| Compound | Symmetry | Case | Functional | Remark | Result | experimental value |
|---|---|---|---|---|---|---|
| BiNaO₆Zr₂ | P4mm, tetragonal | - | GGA-PBE | doubtful | volumetric mass density 5.744 g/cc | - |
| FeO₃Y | R3̄c, rhombohedral | - | LDA | - | volumetric mass density 6.531 g/cc; ⟨dNN⟩ 1.948 Å; a-axis length 5.296 Å; c lattice constant 12.10 Å; average distance from the Fe site to its 6 nearest neighbors 1.888 Å | FeO3Y (perovskite, Pnma): density 5.667 g/cm³ (from unit-cell volume) |
| As₃Nb₄P | P1, triclinic | P1-type order, 44% pairs of dissimilar atoms | r²SCAN | - | volumetric mass density 7.582 g/cc; ⟨dNN⟩ 2.579 Å; a-axis length 6.328 Å; length of lattice vector b 6.858 Å; c lattice constant 7.666 Å | - |
| Al₂InN₈Sc₄Y | Cm, monoclinic | - | GGA-PBE | - | volumetric mass density 4.040 g/cc; ⟨dNN⟩ 2.024 Å; a-axis length 13.57 Å; length of lattice vector b 6.856 Å; c lattice constant 4.856 Å; conventional unit-cell parameter β 90.24 deg | - |
| AlPtTa₆ | P4̄m2, tetragonal | - | GGA-PBEsol | - | volumetric mass density 16.00 g/cc; ⟨dNN⟩ 2.634 Å; a-axis length 5.133 Å; c lattice constant 10.30 Å; average distance from the Ta site to its 14 nearest neighbors 2.987 Å | - |
| CrNbO₂S₂ | Cmmm, orthorhombic | - | GGA-PBE | - | volumetric mass density 4.612 g/cc; ⟨dNN⟩ 2.134 Å; a-axis length 6.543 Å; length of lattice vector b 8.530 Å; c lattice constant 3.110 Å; average distance from the Nb site to its 2 nearest neighbors 2.019 Å | - |
| w-BN | P63mc | - | GGA-PBEsol | - | volumetric mass density 3.502 g/cc; ⟨dNN⟩ 1.560 Å; a-axis length 2.542 Å; c lattice constant 4.204 Å; average distance from the B site to its 4 nearest neighbors 1.563 Å | density 3.48 g/cm³ (wurtzite, 300 K), a = 2.55, c = 4.215 Å (wurtzite (B4), X-ray powder diffraction) |
| B2 MgLu | Pm-3m | - | GGA-PBEsol | - | volumetric mass density 6.649 g/cc; ⟨dNN⟩ 3.186 Å; a-axis length 3.678 Å; average distance from the Lu site to its 8 nearest neighbors 3.186 Å | a = 3.727 Å (CsCl type, 298 K) |
| CrSi | P6₃/mmc, hexagonal | AFM stacking of FM (112̄0) layers | GGA-PBE | - | volumetric mass density 3.948 g/cc; ⟨dNN⟩ 2.298 Å | CrSi (B20, P213): density 5.38 g/cm³ |
| AgH₂O₂P | C2/m, monoclinic | - | PBE+D3(BJ) | - | volumetric mass density 3.619 g/cc; ⟨dNN⟩ 1.614 Å; a-axis length 9.667 Å; length of lattice vector b 7.298 Å; c lattice constant 4.671 Å; conventional unit-cell parameter β 105.7 deg | - |
| AlSb2PTe5 | P-3m1 | P-3m1 order with 0% unlike pairs | rev-vdW-DF2 | - | volumetric mass density 6.080 g/cc; ⟨dNN⟩ 2.949 Å; a-axis length 4.252 Å; c lattice constant 32.78 Å | - |
| HfZr2TaO8 | Amm2 | - | r²SCAN | - | volumetric mass density 8.388 g/cc; ⟨dNN⟩ 2.055 Å; a-axis length 3.586 Å; length of lattice vector b 7.159 Å; c lattice constant 10.33 Å; average distance from the Ta site to its 4 nearest neighbors 2.028 Å | - |
| Mg3CdZn2Se6 | P3m1 | - | GGA-PBEsol | - | volumetric mass density 4.336 g/cc; ⟨dNN⟩ 2.511 Å; a-axis length 4.140 Å; c lattice constant 20.38 Å; average distance from the Se site to its 4 nearest neighbors 2.541 Å | - |
| HfMoNa₂O₆ | R3, rhombohedral | - | GGA-PBEsol | - | volumetric mass density 5.774 g/cc; ⟨dNN⟩ 2.020 Å; a-axis length 5.514 Å; c lattice constant 13.64 Å; average distance from the Hf site to its 3 nearest neighbors 2.032 Å | - |
| MgO₃Si ilmenite | - | - | GGA-PBE | - | volumetric mass density 3.687 g/cc; ⟨dNN⟩ 1.829 Å; a-axis length 4.779 Å; c lattice constant 13.71 Å; minimum distance from Mg to any other atom 2.011 Å | density 3.8 g/cm³ (akimotoite), a = 4.722, c = 13.56 Å (ilmenite, hexagonal setting, powder X-ray diffraction) |
| CoFe₂ | Fmmm, orthorhombic | - | GGA-PBE | - | volumetric mass density 8.219 g/cc; ⟨dNN⟩ 2.450 Å; a-axis length 2.834 Å; length of lattice vector b 4.036 Å; c lattice constant 12.05 Å; average distance from the Co site to its 8 nearest neighbors 2.458 Å | - |